- bcc Cs, ε_biax = -3% in the (111) plane: SevenNet-l3i5 (machine-learned potential) (remark: doubtful: the result may have an error that comes from the set-up or the analysis) atomic volume 104.8 Å³ per atom; vs expt.: unstrained Cs (Im-3m): volume 110.45 Å³/atom (5 K, diffraction)
- cubic CuIn₅O₈ (space group F-43m, cubic), under uniaxial strain of +1% in the [001] direction: MACE-MPA-0 (machine-learned potential) atomic volume 13.9 Å³ per atom
- CoNi2Cu (space group I-4m2): LDA density of electronic states g(E) within roughly 0.2 eV on either side of the Fermi level 1.110 states/eV per atom, mean Fermi velocity ⟨v_F⟩ 2.492 10⁵ m/s, spin polarization ratio near the Fermi energy -69.58 %, largest atomic spin magnetic moment 1.680 Bohr magnetons
- trigonal SnBi₄Te₇ (space group P-3m1, trigonal), ε_biax = +2.4% in the (0001) plane: rev-vdW-DF2 out-of-plane strain ε_⊥ for the (0001) orientation -2.701 %
- NiI2 (space group C2/m), -2.4% uniaxial strain along [100]: r²SCANh net magnetic moment μ 0.00 μB per atom
- trigonal ordered CuIn₀.₅Al₀.₅Se₂ (space group P-3m1, trigonal): r²SCAN+D3(BJ) formation energy per atom -0.43 eV/atom
- WMoN2I2 (space group P-6m2), at 5 GPa: r²SCAN+rVV10 density of electronic states g(E) within roughly 0.2 eV on either side of the Fermi level 0.422 states/eV per atom
- ZnGa2S4 (space group Cccm): GGA-PBEsol atomic volume 19.2 Å³ per atom
- trigonal ordered Sn₀.₂Si₀.₈C (space group P3m1, trigonal), ε_biax = +0.75% in the (0001) plane: GGA-PBEsol E_strain 1.917 meV atom⁻¹, average in-plane normal stress (+ tensile, − compressive) 3.652 GPa
- tetragonal ordered Sr₀.₅Ca₀.₅TiO₃ (space group I-42m, tetragonal), ε_biax = -2.4% in the (001) plane: BLYP hole eff. mass (directional harmonic avg.) 1.028 m0
- TaWMo2N4 (space group P3m1), -1.5% uniaxial strain along [0001]: GGA-PBE density of electronic states g(E) within roughly 0.2 eV on either side of the Fermi level 0.347 states/eV per atom
- orthorhombic tridymite (SiO₂) (space group C222₁, orthorhombic), under uniaxial strain of +1.5% in the [010] direction: revPBE+D3(BJ) m_e* 0.82 m0; vs expt.: SiO2 (amorphous): electron mass 0.5 m_e (film, tunnelling effective mass, thermally grown thin oxide, Fowler-Nordheim tunnelling)
- LaVSb3 (space group Pbcm): GGA-PBE net magnetic moment μ 0.00 μB per atom
- rhombohedral ZnSiN₂ (space group R-3m, rhombohedral), constrained to the ZnGeN₂ lattice: GW (G0W0 from PBE) computed direct band gap 3.179 eV
- rhombohedral ordered LiTa₀.₅Nb₀.₅O₃ (space group R3, rhombohedral), ε_biax = +1.5% in the (11-20) plane: PET-OMAD-S (machine-learned potential) atomic volume 10.7 Å³ per atom
- tetragonal Sn₂GeC (space group P-4m2, tetragonal), ε_biax = +2% in the (001) plane: r²SCAN E_strain 7.008 meV atom⁻¹, average in-plane normal stress (+ tensile, − compressive) 2.594 GPa
- monoclinic W₂MoSi₆ (space group C2/m, monoclinic), +1% biaxial strain in (010), no Poisson relaxation: r²SCAN (remark: without LO-TO splitting) highest optical phonon frequency at Γ 436 1/cm
- K2BrI (space group P4/mmm), +4.5% shear strain between [100] and [001]: HSE06@PBE computed energy gap 4.00 eV
- hexagonal ZnIn₂TiN₄ (space group P-6m2, hexagonal): PET-OMat-S (machine-learned potential) second-order elastic constant C44 55.94 GPa, Poisson's ratio (Hill) 0.337, longitudinal wave velocity of the polycrystalline aggregate 5.740 km/s, polycrystalline transverse sound velocity 2.848 km/s, Θ_D (elastic) 398.3 K
- rock-salt MgSe (space group Fm-3m): HSE computed direct band gap 3.612 eV; vs expt.: MgSe (zinc blende, F-43m): band gap 4.05 eV (300 K)
- cubic ordered Sc₀.₂₅Al₀.₇₅N (space group P-43m, cubic): HSE computed direct band gap 4.842 eV
- trigonal ordered Hg₀.₅Mg₀.₅S (space group P3m1, trigonal), under uniaxial strain of +2% in the [0001] direction: BLYP E_strain 2.135 meV atom⁻¹, uniaxial stress (tension positive) 1.284 GPa
- YAlGaN3 (space group P3m1): PET-OMAD-S (machine-learned potential) formation energy per atom -0.97 eV/atom
- tetragonal AgCuAl₆ (space group P4/mmm, tetragonal), +1.6% biaxial strain in (001), no Poisson relaxation: LDA density of electronic states g(E) within roughly 0.2 eV on either side of the Fermi level 0.363 states/eV per atom, E_strain 5.431 meV atom⁻¹, average in-plane normal stress (+ tensile, − compressive) 3.545 GPa